[HSE06] monoclinic ScCrW4 in Cm, under 6 GPa: computed VBM–CBM gap = 0.00 eV
[HISS] TaRuCoGa in F-43m: computed VBM–CBM gap = 0.00 eV
[LAK] Sc2Ti6AsP3 in Amm2: computed VBM–CBM gap = 0.00 eV
[vdW-DF-cx] monoclinic Ca2GeS4 in P2_1/m, under uniaxial strain of -2.4% in the [001] direction: computed VBM–CBM gap = 2.09 eV
[PBEsol+SOC] δ-TaN in Fm-3m: computed VBM–CBM gap = 0.00 eV; vs observed: band gap 0 eV (NaCl type, a metal, no gap)
[HSE06] trigonal Zr2PdAuGa2 in P3m1, P3m1 ordering, 50% unlike pairs: computed VBM–CBM gap = 0.00 eV
[r2SCAN] Ca2LuAgTe4 in P2/m: computed VBM–CBM gap = 0.84 eV
[PBE0-1/3] C28H10F8Se4 in P21/c: computed VBM–CBM gap = 3.16 eV
[HSEsol] monoclinic CH7P7O4 in Pc, under 3 GPa: computed VBM–CBM gap = 1.75 eV
[HSE06] cubic NaBaCdSb in F-43m: computed VBM–CBM gap = 0.77 eV
[HSE12] monoclinic ordered HfTe0.25Se0.75 in C2: computed VBM–CBM gap = 0.00 eV
[HSE06] Zr3GeO8 in I-42m, -1.6% uniaxial strain along [001]: computed VBM–CBM gap = 5.71 eV
[LDA] cubic PdSe2 in Pa-3, under uniaxial strain of +1% in the [010] direction: computed VBM–CBM gap = 0.00 eV; vs observed: unstrained PdSe2 (layered pentagonal, Pbca): band gap 0.5 eV (optical transmission and reflection)
[OFR2] hexagonal HfRhGa in P-62m: computed VBM–CBM gap = 0.00 eV
[SCAN] trigonal Ta3CrW2C3 in P3m1: computed VBM–CBM gap = 0.00 eV
[PBEsol] hexagonal TeS2 in P6_3/mmc: computed VBM–CBM gap = 0.39 eV